compound, space group, system, method, cell volume per atom [Å³/atom], measured
Sn5C3, I-42m, -, PBEsol, 19.7, -
AlCu2La, P6_3/mmc, -, r2SCAN, 19.9, -
SnGe3Si6, Imm2, -1.5% biaxial strain in the (100) plane, HSE06, 21.6, -
AlSiP, R3m, +0.75% equibiaxial strain in (11-20), PBEsol, 20.6, -
scheelite-type yttrium orthovanadate, -, uniaxial strain ∥ [001]: +2%, LDA, 11.4, unstrained YVO4 (I41/amd): volume = 13.28 Å³/atom (diffraction)
TiGeO4, I4_1/a, -, SevenNet-0 (machine-learned potential), 9.9, -
Rh9TiHf2, P-3m1, -, PBEsol, 14.4, -
ReMoTiS6, Cm, at p = 1.5 GPa, rVV10, 18.0, -
RuIn2, Fddd, at 3 GPa, PET-MAD-S 1.6 (machine-learned potential), 17.8, -
Ge2SeTe, R3m, uniaxial strain ∥ [1-100]: +3%, r2SCAN+rVV10, 27.0, -
MgCu2SiS4, I-42m, -, PET-OMAD-S (machine-learned potential), 18.2, "MgCu2SiS4 (Pmn21): volume = 18.83 Å³/atom (293 K, diffraction)"
cubic inverse perovskite Ca3GeO, -, uniaxial strain ∥ [001]: -0.75%, SCAN0, 20.7, unstrained Ca3GeO (Pm-3m): volume = 21.14 Å³/atom (diffraction)